La2O6PbTi (R-3)
functional: rSCAN
calculated smallest direct gap: 2.496 eV

HfSn4S6Se4 (P3m1), +0.75% biaxial strain in the (0001) plane
functional: rVV10
calculated smallest direct gap: 0.570 eV

As3Ga2In (Imm2)
functional: GGA-PBEsol
remark: doubtful: the gap is so narrow that the bands may be crossed or inverted
calculated smallest direct gap: 0.030 eV

BrCsF2 (Pnnm), ε_biax = +1.5% in the (010) plane, all other strains zero
functional: TASK
calculated smallest direct gap: 4.584 eV

CsSe (P-6m2)
functional: PBEsol+D3
calculated smallest direct gap: 1.259 eV

CsSSbTe (R3m)
functional: PBEsol0+SOC
calculated smallest direct gap: 2.410 eV

GaInN2 (P-4m2), at 10 GPa
functional: HSE
calculated smallest direct gap: 1.649 eV
lab value: In0.5Ga0.5N (alloy, wurtzite, P63mc): band gap = 1.75 eV (film, 295 K, optical absorption)

Cu4TiTe4 (I-42m), at 8 GPa
functional: WC+SOC
calculated smallest direct gap: 1.061 eV

Al2CS (P-4m2), at 1.5 GPa
functional: GW (G₀W₀@r2SCAN)
calculated smallest direct gap: 2.475 eV

B2Ga2O7Sr (R32)
functional: HSE
calculated smallest direct gap: 5.746 eV

AsMg2PRb2 (P4mm)
functional: DSH
calculated smallest direct gap: 2.406 eV

AuClO2Sr2 (R-3m), in the Sr2AuO2Br lattice
functional: GGA-PBEsol
calculated smallest direct gap: 2.634 eV